formula & space group & case & experiment & theory & remark & result \\
\hline
NaBiPI & R3m, #160 & - & - & PET-OMat-S (machine-learned potential) & - & lowest Γ-point phonon frequency excluding acoustic modes (imaginary reported as negative) 49.99 cm^-1 \\
Mg2SnHgO4 & R3m & - & - & PBE+D3(BJ) & - & near-Fermi-level density of states (DOS, window half-width ≈ 0.2 eV) 0.036 states/eV per atom \\
GeBi2S2Te2 & Imm2, #44 & external pressure of 1.5 GPa & - & PET-OMAD-S (machine-learned potential) & - & mean atomic volume 28 Å3/atom \\
half-Heusler TiCoAs & - & - & - & DFT (PBE) & - & CBM effective mass 2.88 mₑ \\
ordered Cd0.75Zn0.25S & P3m1, #156 & - & - & PET-OMAD-S (machine-learned potential) & - & mean atomic volume 23 Å3/atom \\
Nb & Im-3m & - & volume = 17.98 Å³/atom (diffraction) & r2SCAN meta-GGA & - & mean atomic volume 18 Å3/atom \\
InAlPAs & Pmm2 & +1.2% biaxial strain in the (001) plane & - & revPBE & - & calculated minimum direct energy gap 0.938 eV \\
TaPbS2 & P63/mmc, #194 & - & band gap = 0 eV (a metal, no gap) & DFT (PBEsol) & - & calculated bandgap energy 0.0 eV \\
AlBNP & P3m1, #156 & biaxially strained by -2% in the (0001) plane & - & GW (G₀W₀@PBEsol) & - & calculated minimum direct energy gap 2.327 eV \\
copper(II) chloride & P4/mmm, #123 & - & - & PBE+D3(BJ) & doubtful & unit-cell parameter c 3.733 Å \\
Cd2ZnSe3 & I-4m2 & +3% biaxial strain in the (001) plane & - & PET-OMat-S (machine-learned potential) & - & mean atomic volume 28 Å3/atom \\
CdZn3O4 & P3m1 & - & CdZn3O4 (alloy, P63mc): band gap = 2.46 eV (film, near-band-edge luminescence) & HSE06 hybrid DFT & - & calculated minimum direct energy gap 1.643 eV \\
InTe & - & sheet, on the lattice of InSe & - & DFT (PBEsol) & - & calculated bandgap energy 1.1 eV \\
NiCoB2 & Pmn21, #31 & - & - & PET-OMat-S (machine-learned potential) & - & ΔHf -0.3 eV/atom \\
SrCu2S2 & I4/mmm, #139 & - & - & DFT (PBEsol) & - & lowest Γ-point phonon frequency excluding acoustic modes (imaginary reported as negative) 80.42 cm^-1 \\
SnSi3CGe3 & Cm & -1% uniaxial strain along [100] & - & GFN1-xTB (tight binding) & - & mean atomic volume 20 Å3/atom \\
NbSe2 & - & sheet & - & r2SCAN meta-GGA & - & lowest Γ-point phonon frequency excluding acoustic modes (imaginary reported as negative) 129.4 cm^-1 \\
CsK2Mn2O4 & Fddd, #70 & - & - & PBE+U & - & ΔHf -1.7 eV/atom \\
SRO & P4/mmm, #123 & - & SrRuO3 (perovskite, Pnma): ordered moment = 1.4 μB (for Ru, neutron diffraction) & r2SCAN meta-GGA & - & near-Fermi-level density of states (DOS, window half-width ≈ 0.4 eV) 0.414 states/eV per atom; largest atomic spin magnetic moment 1.349 μB \\
Ni2Pt2GeSi3 & Pm & at 5 GPa & - & DFT (PBE) & - & near-Fermi-level density of states (DOS, window half-width ≈ 0.4 eV) 0.288 states/eV per atom \\
magnesium cobaltite & Pmmn, #59 & - & - & DFT (PBE) & - & polycrystalline shear modulus in the Voigt-Reuss-Hill approximation 42.82 GPa; E_Hill 117.8 GPa; Poisson's ratio (Voigt–Reuss–Hill average) 0.375; longitudinal wave velocity of the polycrystalline aggregate 6.543 km/s; transverse wave speed cT in a polycrystalline solid 2.926 km/s \\
LaBiGa2O6 & P4/mmm, #123 & external pressure of 6 GPa & - & HSE06@PBE & - & calculated minimum direct energy gap 4.375 eV \\
TiSSe & - & 2D form, uniaxially strained in-plane by +1.5%, normal to a shortest lattice vector & - & DFT (PBEsol) & - & mean nearest-neighbor separation 2.440 Å; thickness t measured between outermost atomic centres 2.951 Å; shortest Se–X distance (X in the first shell) 2.550 Å; maximum distance from Se to its first-shell neighbors 2.565 Å; in-plane transverse strain -0.316 % \\
Zr3TiO8 & P-4m2 & at 4 GPa & - & DFT (PBEsol) & - & mean atomic volume 11 Å3/atom \\